Calculations on Mn3N (P-6m2, no. 187) with PET-OMat-S (machine-learned potential) yield an atomic volume of 9.3 Å³ per atom.
Calculations on B6P2AsSb3 (P3m1, no. 156) (-0.8% isotropic strain within the (10-10) plane) with r2SCAN yield an elastic strain energy of 2.060 meV atom⁻¹ and a mean in-plane normal stress in the tension-positive convention of -2.755 GPa.
With PET-OMat-S (machine-learned potential), we obtain for GeMo2SiSb2 (P-4m2, no. 115) a Hill shear modulus of 55.81 GPa, an isotropic Young's modulus in the Voigt–Reuss–Hill (VRH) scheme of 146.3 GPa, an elastic modulus C11 of 152.9 GPa, an elastic modulus C12 of 129.4 GPa, an elastic modulus C13 of 94.02 GPa and an elastic modulus C33 of 224.3 GPa.
Experimentally, SnTe (Fm-3m) at ambient pressure has a volume of 31.45 Å³/atom (diffraction). With r2SCAN+rVV10, we obtain for SnTe (tin telluride) (Pnma, no. 62) (at a pressure of 1 GPa) an atomic volume of 31.1 Å³ per atom.
With PBEsol, we obtain for MgCdGe4 (P2/m, no. 10) a density of states within about 0.4 eV of the Fermi energy of 0.283 states/eV per atom, a highest Γ-point phonon frequency of the simulation cell of 264.9 cm-1 and an E_mix (ref. MgGe2 and CdGe2, both R-3m) of 7.661 meV atom⁻¹.
Calculations on Hf2CSe (R3m, no. 160) with HSE06 yield a ΔE_f of -1.29 eV atom⁻¹.
Calculations on Sn2Si3 (R-3m) with BEEF-vdW yield a density of states within about 0.2 eV of the Fermi energy of 0.029 states/eV per atom.
With PBEsol, we obtain for Al2BAs3 (P3m1, no. 156) ([0001] axis strained uniaxially by +0.5%) an elastic strain energy of 0.256 meV atom⁻¹ and a uniaxial normal stress (compression negative) of 0.859 GPa.
Calculations on Ta3ZrW2 (P4/mmm, no. 123) ([001] axis strained uniaxially by +1%) with WC yield a calculated electronic band gap of 0.00 eV.
With r2SCAN, we obtain for MgAgZn2 (I4/mmm) a ρλ figure of merit for basal-plane transport of 10.13 10⁻¹⁶ Ω m² and a (ρλ)_c of 14.37 10⁻¹⁶ Ω m².
Calculations on Ca2Zn2O2SeTe (P3m1, no. 156) with PET-OMat-S (machine-learned potential) yield a lowest zone-center optical phonon frequency (negative if imaginary) of 42.01 cm-1, an average κ_L at 300 K of 2.589 W m⁻¹ K⁻¹, a lattice thermal conductivity κ_⊥ (normal to c) at 300 K of 3.220 W m⁻¹ K⁻¹, a lattice contribution to the c-axis thermal conductivity at 300 K of 1.327 W m⁻¹ K⁻¹ and an isotopically pure lattice thermal conductivity κ_pure at 300 K, averaged over x, y and z of 2.630 W m⁻¹ K⁻¹.
With r2SCAN, we obtain for VCo3Se4 (P-43m, no. 215) a lattice parameter a of 5.297 Å, a calculated density of 6.074 g/cm^3 and a mean nearest-neighbour distance of 2.318 Å.
With LDA, we obtain for SnHfO3 (R-3c, no. 167) an atomic volume of 13.1 Å³ per atom.
With SOGGA, we obtain for Na2CdS2 (P3m1, no. 156) an orientationally averaged effective hole mass (harmonic average) of 0.419 m_0.
Calculations on Si2CGe (I-42d, no. 122) (-0.75% isotropic strain within the (001) plane) with r2SCAN0 yield a calculated electronic band gap of 2.03 eV.
Calculations on Ti3WO8 (Immm) with PBEsol yield a density of states within about 0.4 eV of the Fermi energy of 0.518 states/eV per atom, a degree of spin polarisation around E_F of 12.95 % and a maximum local spin moment of 0.200 μ_B.
Experimentally, unstrained TaNO (P21/c) has a smallest direct gap of 2.67 eV (powder, optical). With vdW-DF2, we obtain for baddeleyite-type TaNO (-1% isotropic strain within the (001) plane) a calculated lowest direct band-gap energy E_dir of 2.131 eV.
Calculations on NbMo6 (R-3m, no. 166) with PET-OMat-S (machine-learned potential) (remark: without LO-TO splitting) yield a maximum zone-center phonon frequency (no LO-TO splitting) of 236 cm-1.
With r2SCAN, we obtain for Ag2Zn2TeO6 (C2/m, no. 12) an atomic volume of 13.9 Å³ per atom.
With PBEsol, we obtain for AuBSe2 (I-42d, no. 122) a calculated electronic band gap of 0.60 eV.
Calculations on BaNi3Zn2 (P6/mmm, no. 191) with AM05 yield a density of states within about 0.2 eV of the Fermi energy of 0.437 states/eV per atom.
With WC, we obtain for Co2PdPt5 (I4/mmm, no. 139) ([001] axis strained uniaxially by +2.4%) a density of states within about 0.2 eV of the Fermi energy of 1.496 states/eV per atom, a degree of spin polarisation around E_F of -51.15 % and a maximum local spin moment of 1.993 μ_B.
With PBEsol, we obtain for Y3ZnAl2 (P4/mmm, no. 123) (in the Sc3ZnAl2 lattice) a density of states within about 0.2 eV of the Fermi energy of 0.476 states/eV per atom, a directionally averaged bare plasma frequency of 2.990 eV, an in-plane Drude plasma frequency of 3.013 eV, an intraband plasma frequency ω_p (E ∥ c) of 2.943 eV, a directionally averaged resistivity–mean free path product of 23.18 10⁻¹⁶ Ω m² and a ρλ figure of merit for basal-plane transport of 21.07 10⁻¹⁶ Ω m².
Calculations on CuCdGaS3 (Cm, no. 8) with r2SCAN yield an elastic Debye temperature θ_D of 300.2 K.